Calculated properties

Crystal & Symmetry & Method & Result & measured \\
\hline
ZnO & F-43m & DFT-PBE & lattice constant a 4.618 Å & a = 4.47 Å (zinc-blende) \\
rhombohedral AgBiSe2 & R-3m & DFT-PBEsol & lattice constant a 4.132 Å; lattice constant c 19.26 Å & a = 4.165, c = 19.793 Å (diffraction) \\